c-boron nitride (biaxially strained by +0.5% in the (111) plane) was studied in GW (G₀W₀@PBE), where its calculated direct band gap equals 10.94 eV. As measured, BN (hexagonal (h-BN), P63/mmc) has a smallest direct gap of 6.4 eV (film, 300 K, photocurrent spectroscopy).
Within r2SCAN, wurtzite boron phosphide in P63mc ([0001] axis strained uniaxially by +3%) is found to have a calculated direct band gap of 2.739 eV. Measurements on BP (F-43m) find a smallest direct gap of 4.25 eV (film, photo- and electroreflectance).